DFT results

GaAl3Sb4 in P-4m2, at 4 gigapascals; LDA; calculated minimum direct band gap 0.939 eV
GaAl5As6 in P3m1; HSE06@PBE; calculated minimum direct band gap 2.087 eV
hafnium titanate (HfTiO4) in P-421m; HSE06; calculated minimum direct band gap 4.089 eV
KGe3P3 in Pmc21, +1.2% biaxial strain in the (001) plane; LDA; calculated minimum direct band gap 1.166 eV
lithium tetrafluoroaluminate (LiAlF4) in Cmmm; GW (G0W0@PBE); calculated minimum direct band gap 12.13 eV
BaIn2Si2O8 in P-3; GGA-PBE; calculated minimum direct band gap 3.223 eV
aluminum nitride (AlN) in P-6m2; LDA (remark: doubtful: the gap is so narrow that the bands may be crossed or inverted); calculated minimum direct band gap 1.567 eV; vs measured: AlN (F-43m): smallest direct gap 5.93 eV (film, spectroscopic ellipsometry)
Y3Si6N11 in P4bm; mBJ; calculated minimum direct band gap 4.192 eV
GaAlAsSb in Pmm2, -0.75% uniaxial strain along [100]; GGA-PBE; calculated minimum direct band gap 0.361 eV
Y6ScInN8 in C2/m; GGA-PBE; calculated minimum direct band gap 0.733 eV
Ce3TiO8 in C2/m; HSE03; calculated minimum direct band gap 3.156 eV
zincblende cadmium selenide in F-43m, +3% [001] uniaxial strain; B3LYP; calculated minimum direct band gap 1.488 eV; vs measured: unstrained CdSe (sphalerite, F-43m): band gap 1.7 eV (300 K, direct)
TiSnSi2O8 in P3, at 4.5 gigapascals; GGA-PBEsol; calculated minimum direct band gap 3.733 eV
GeSi3C4 in P3m1, ε_biax = -1% in the (0001) plane; HSE06@PBE; calculated minimum direct band gap 4.385 eV
SnGe3 in P-6m2, -2% biaxial strain in the (0001) plane; B3PW91 (remark: doubtful); calculated minimum direct band gap 0.271 eV
BN in P-6m2, -0.5% uniaxial strain along [11-20]; rev-vdW-DF2; calculated minimum direct band gap 4.424 eV; vs measured: BN (hexagonal (layered), P63/mmc): smallest direct gap 6.42 eV (film, 300 K, photocurrent excitation spectroscopy)
CaHf2O5 in Cmcm, keeping the CaTi2O5 lattice; LDA; calculated minimum direct band gap 4.536 eV
Si3SnC2 in P321; HSE06; calculated minimum direct band gap 2.034 eV
wurtzite magnesium telluride, ε_biax = -2% in the (11-20) plane; GGA-PBE; calculated minimum direct band gap 2.391 eV; vs measured: unstrained MgTe (β, wurtzite, P63mc): band gap 3.49 eV (direct)
MgLu2O4 in I4/mmm, at 6 gigapascals; GGA-PBE; calculated minimum direct band gap 3.451 eV
Ca3PbF8 in Cmmm; GGA-PBE; calculated minimum direct band gap 5.072 eV
MgCdZn2O4 in Pm, +1.5% shear, axes [100] and [010]; WC; calculated minimum direct band gap 0.741 eV
PbGeTi2O6 in I4mm; PBE0; calculated minimum direct band gap 4.686 eV
zirconium germanate (ZrGeO4) in I-4m2, (110) biaxial strain, ε∥ = +4.5%, ε⊥ = 0; HSEsol; calculated minimum direct band gap 4.265 eV
titanium dioxide (TiO2) in P3121; AM05; calculated minimum direct band gap 3.414 eV; vs measured: TiO2 (anatase, I41/amd): smallest direct gap 3.98 eV (experiment quoted from earlier work)
K2TaSbO6 in P4/mmm; r²SCAN; calculated minimum direct band gap 2.195 eV
cadmium sulfide (CdS) in P63/mmc, ε_biax = +3% in the (11-20) plane; GGA-PBEsol; calculated minimum direct band gap 0.168 eV; vs measured: unstrained CdS (wurtzite, P63mc): band gap 2.41 eV (direct)
Ca2AlTaO6 in I4/m; HSE06@PBE; calculated minimum direct band gap 6.026 eV
Si3P4 in P63/m; GGA-PBEsol (remark: doubtful: the gap is so narrow that the bands may be crossed or inverted); calculated minimum direct band gap 0.082 eV
HfSnS2Se2, 2D form; HSE06 (remark: doubtful: the step to a band edge, which was taken from another method's bands, may not hold here); calculated minimum direct band gap 1.080 eV
GaAl3N4 in Pm; HSE06@PBE; calculated minimum direct band gap 4.872 eV; vs measured: Al0.75Ga0.25N (alloy, wurtzite, P63mc): band gap 5.25 eV (film, 300 K, deep-UV photoluminescence)
ZrSSe in P-3m1, keeping the SnSSe lattice; HSE06@PBE; calculated minimum direct band gap 2.177 eV